Calculated properties

PBEsol run on D022 VPt₃ in I4/mmm, uniaxially strained by -3% along [110], zero transverse strain finished: D(E) averaged from about 0.2 eV below to about 0.2 eV above EF = 0.899 states/eV per atom, average Fermi velocity = 3.231 10⁵ m/s, spin polarization near the Fermi level = 23.82 %, maximum atom-resolved spin moment = 0.467 μB, uniaxial stress (tension positive) = -17.36 GPa; vs observed: unstrained VPt3 (phase not stated): ordered moment 1 μB (for V, 1.7 K, atomically ordered)
PBEsol run on Cs₃LuBr₆ in Fm-3m, at a pressure of 1.5 GPa (remark: doubtful) finished: mh* (harmonic average over directions) = 2.269 m0
PBE run on BiSn in Fm-3m, uniaxial strain ∥ [110]: +2% finished: theoretical density = 8.388 g/cc, mean nearest-neighbour (NN) spacing = 3.188 Å, distance from tin to the closest atom in its first coordination shell = 3.188 Å, maximum distance from Sn to its first-shell neighbors = 3.191 Å, average lateral strain = -0.801 %
PBEsol run on PbSiC₂ in P6₃mc finished: E_f = 0.8 eV/atom
PBEsol run on Rb₂Sn₂O₅ in P4/mmm finished: D(E) averaged from about 0.2 eV below to about 0.2 eV above EF = 0.112 states/eV per atom
TPSS run on cubic ReO₃ finished: volume per atom = 14 Å3/atom; vs observed: volume 13.02 Å³/atom (diffraction)
PBEsol run on HfWO₅ in Pm, (001) biaxial strain, ε∥ = +2%, ε⊥ = 0 finished: mean nearest-neighbour (NN) spacing = 1.906 Å, distance from oxygen to the closest atom in its first coordination shell = 1.802 Å, maximum distance from O to its first-shell neighbors = 2.187 Å
SCAN run on Ge₂NCl, atomically thin sheet finished: electron affinity (EA) = 4.1 eV
PBE run on AlGaSb2 in P3m1 finished: volume per atom = 30 Å3/atom
PET-MAD-S 1.6 (machine-learned potential) run on rock-salt GeC finished: energy difference ΔE with respect to the R3m phase = 914.1 meV/atom
PBE+D3(BJ) run on NaSe₂NbO₇ in Cmcm finished: E_f = -1.6 eV/atom
vdW-DF-cx run on ordered Zr₀.₅Ti₀.₅O₂ in Cmmm, (001) in-plane biaxial strain of +2.4% finished: calculated smallest direct gap = 2.303 eV; vs observed: unstrained Zr0.5Ti0.5O2 (alloy, Pbcn): band gap 3.65 eV (diffuse reflectance at room temperature)
MACE-MPA-0 (machine-learned potential) run on Ba3ZrHf2O9 in Cmmm finished: VRH shear modulus G = 92.86 GPa, aggregate Young's modulus Y (VRH) = 232.5 GPa
PET-OMat-S (machine-learned potential) run on Cr₃SnO in P-4m2 (remark: doubtful) finished: elastic stiffness constant C44 = 33.80 GPa, ω_max(Γ) of the simulation cell = 361.7 cm⁻¹, isotropic Poisson ratio (VRH) = 0.351, polycrystalline P-wave velocity = 3.840 km s⁻¹, transverse wave speed cT in a polycrystalline solid = 1.842 km s⁻¹, ΘD (elastic) = 242.4 K
PBEsol0 run on Cu₂HgCl₄ in I-42m finished: calculated band gap = 1.6 eV
r2SCAN run on HfMoS4, sheet, +1.5% biaxial strain in its plane finished: electron affinity (EA) = 6.3 eV
rev-vdW-DF2 run on PbSi3C2Ge2 in P3m1, at 2 GPa finished: unit-cell parameter a = 3.171 Å, c lattice constant = 14.88 Å, theoretical density = 5.907 g/cc, mean nearest-neighbour (NN) spacing = 2.155 Å, distance from lead to the closest atom in its first coordination shell = 2.441 Å, maximum distance from Pb to its first-shell neighbors = 2.441 Å
PBE run on Na₂CoRuO₄ in C2/m, (100) in-plane biaxial strain of +1.6% finished: magnetic moment per atom = 0.6 Bohr magnetons per atom
LAK run on TaAlW₅Mo in R3m (remark: doubtful: it includes the strain energy of another functional's geometry) finished: E_f = 0.0 eV/atom
PET-OMat-S (machine-learned potential) run on B2 AuZn in Pm-3m finished: E_f = -0.2 eV/atom; vs observed: formation enthalpy -46.1 kJ/mol, or -0.239 eV/atom (298 K)
LDA run on PdReSe4 in P3m1, at 1.5 GPa finished: D(E) averaged from about 0.2 eV below to about 0.2 eV above EF = 0.760 states/eV per atom, spin polarization near the Fermi level = 43.85 %, maximum atom-resolved spin moment = 0.664 μB
PBE run on SnSb2Te4, sheet, -1.2% biaxial strain in its plane finished: lowest zone-center optical phonon frequency (negative if imaginary) = 30.73 cm⁻¹
MACE-MPA-0 (machine-learned potential) run on Y₂PTe₂O in P-3m1 finished: elastic stiffness constant C44 = 46.92 GPa, isotropic Poisson ratio (VRH) = 0.308, polycrystalline P-wave velocity = 4.403 km s⁻¹, transverse wave speed cT in a polycrystalline solid = 2.321 km s⁻¹, ΘD (elastic) = 277.1 K
r2SCAN run on L12 PdAu₃ in Pm-3m finished: D(E) averaged from about 0.2 eV below to about 0.2 eV above EF = 0.287 states/eV per atom, average Fermi velocity = 9.257 10⁵ m/s, VRH shear modulus G = 19.63 GPa, aggregate Young's modulus Y (VRH) = 56.60 GPa, elastic stiffness constant C11 = 174.3 GPa, elastic stiffness constant C12 = 153.8 GPa